First-principles data

When ZnSnO₃ (R32, No. 155) is calculated with DFT-PBEsol, the V/N is 11.4 Å³ per atom. When Sb8Se3Te (P3m1) (-2.4% biaxial strain in the (0001) plane) is calculated with PET-OMat-S (machine-learned potential) (remark: doubtful: it relaxed to a cell whose proportions differ from the given one's by over 8%), the V/N is 29.1 Å³ per atom. In the lab, unstrained CsCl (Pm-3m) shows a volume of 35.04 Å³/atom (diffraction). When alpha-CsCl (Pm-3m) (+1.5% biaxial strain in the (111) plane) is calculated with DFT-PBE, the V/N is 37.6 Å³ per atom. Experiment gives unstrained MoS2 (R3m) a volume of 17.73 Å³/atom (diffraction). When 3R-MoS2 (R3m) (+0.75% biaxial strain in the (0001) plane) is calculated with GFN1-xTB (tight binding) (remark: doubtful: it relaxed to a cell whose proportions differ from the given one's by over 8%), the V/N is 18.0 Å³ per atom. Measurements on unstrained HfGeO4 (I41/a) find a volume of 10.34 Å³/atom (diffraction). We ran PET-MAD-S 1.6 (machine-learned potential) on HfGeO₄ (Pmn2₁, No. 31) ((001) plane strained biaxially by +0.8%) and found that its V/N is 17.8 Å³ per atom. We ran rev-vdW-DF2 on Cr₂OSI₂ (Pmm2, No. 25) and found that its V/N is 22.9 Å³ per atom. We ran DFT-r2SCAN on cubic perovskite CsCdF₃ ((001) plane strained biaxially by -2%) and found that its V/N is 17.6 Å³ per atom. When GaAl₃AsSb₃ (Cm, No. 8) ((100) plane strained biaxially by -2%) is calculated with DFT (LDA), the V/N is 26.3 Å³ per atom.